* InAl3As4 [P3m1]: hybrid DFT (HSE06) atomic volume 24.2 Å^3/atom
* Ag1 Au1 Cu5 In2 [Cm, no. 8]: DFT-PBEsol atomic volume 14.6 Å^3/atom
* MgCd3STe3 [P3m1]: hybrid DFT (HSE06) atomic volume 32.1 Å^3/atom
* Cu4 Ni1 Pt5 [P4/mmm, no. 123]: DFT (r2SCAN) atomic volume 13.4 Å^3/atom
* Mo1 Os1 Ta2 [Fm-3m, no. 225]: DFT (r2SCAN) atomic volume 16.3 Å^3/atom
* Ni2 Rh1 Sc4 [R-3m, no. 166]: SevenNet-l3i5 (machine-learned potential) atomic volume 18.4 Å^3/atom
* Mo1 Si1 Zr1 [Pnma, no. 62]: DFT (r2SCAN) atomic volume 16.9 Å^3/atom
* Cu7 Ir1 [Pmmm, no. 47]: DFT-PBEsol atomic volume 11.8 Å^3/atom
* Hg2 Se1 Te1 [Pmn21, no. 31]: PET-OMat-S (machine-learned potential) atomic volume 33.8 Å^3/atom
* Al3 Ga2 Ru1 Sc3 [P-62m, no. 189]: DFT (r2SCAN) atomic volume 17.6 Å^3/atom
* F6 K1 Pt1 [R-3m, no. 166]: DFT (r2SCAN) atomic volume 14.7 Å^3/atom
* double perovskite Ca2AlNbO6: hybrid DFT (HSE06) atomic volume 11.0 Å^3/atom
* Hg4AgPd4 [I4/mmm]: MACE-MPA-0 (machine-learned potential) atomic volume 18.4 Å^3/atom
* Co4 Ir4 Nb3 Ti1 [Imm2, no. 44]: DFT (r2SCAN) atomic volume 13.6 Å^3/atom
* AlGa4N3As2 [P1]: hybrid DFT (HSE06) atomic volume 14.9 Å^3/atom
* Li1 O3 [Imm2, no. 44]: r2SCAN+rVV10 atomic volume 9.1 Å^3/atom [expt.: volume = 9.78 Å³/atom (diffraction)]
* Mn2ZnC [P63/mmc]: DFT-PBEsol atomic volume 10.7 Å^3/atom
* CrMoAs2 [Pmc21]: r2SCAN+rVV10 atomic volume 14.9 Å^3/atom
* Ca6 Se1 Te5 [C2/m, no. 12]: MACE-MPA-0 (machine-learned potential) atomic volume 31.7 Å^3/atom
* N3 Nb1 Sr2 [C2/c, no. 15]: DFT-PBEsol atomic volume 17.3 Å^3/atom
* PdNiIn3 [P-3m1]: DFT-PBEsol atomic volume 18.5 Å^3/atom
* CaCu2O3 [Pmmn]: DFT (r2SCAN) atomic volume 12.2 Å^3/atom
* In3 S2 Se2 [C2/m, no. 12]: DFT (r2SCAN) atomic volume 24.0 Å^3/atom
* Ir1 N3 Sr3 [P63/m, no. 176]: DFT-PBEsol atomic volume 18.8 Å^3/atom
* Zr4Pt4SnGeSi2 [Pm]: DFT-PBEsol atomic volume 19.4 Å^3/atom
* K1 Na1 O4 Rb1 Re1 [I-4, no. 82]: revPBE0 atomic volume 18.9 Å^3/atom
* Al3 Cu4 [R3, no. 146]: r2SCAN+SOC atomic volume 12.8 Å^3/atom
* Pd1 V1 [P4/nmm, no. 129]: MEAM (force field) (remark: doubtful: it relaxed to a cell whose proportions differ from the given one's by over 8%) atomic volume 14.4 Å^3/atom
* Co1 Cu3 Ni1 Ru1 W2 [C2/m, no. 12]: r2SCAN+rVV10 atomic volume 12.6 Å^3/atom
* Ag5 Pd4 [I4/mmm, no. 139]: DFT-PBEsol atomic volume 15.6 Å^3/atom
* Nb3 V5 [Cmmm, no. 65]: DFT (r2SCAN) atomic volume 15.1 Å^3/atom
* Rb4 Sb4 Ti1 Zr1 [I222, no. 23]: PET-OMat-S (machine-learned potential) atomic volume 43.2 Å^3/atom